Compound & Space group & Case & Functional & Atomic volume [Å³ per atom] & measured \\
\hline
Ag2CO3 & P21/m & +0.75% biaxial strain in the (010) plane & hybrid DFT (HSE06) & 13.8 & unstrained Ag2CO3 (P21/m): volume = 12.57 Å³/atom (diffraction) \\
hexagonal NiCu2Sn2 & No. 187 & - & r2SCAN+rVV10 & 16.0 & - \\
ScTi2InC & P4/mmm & - & DFT (r2SCAN) & 16.2 & - \\
cubic La6LuScO2 & No. 225 & (001) plane strained biaxially by -1% & MACE-MPA-0 (machine-learned potential) & 26.9 & - \\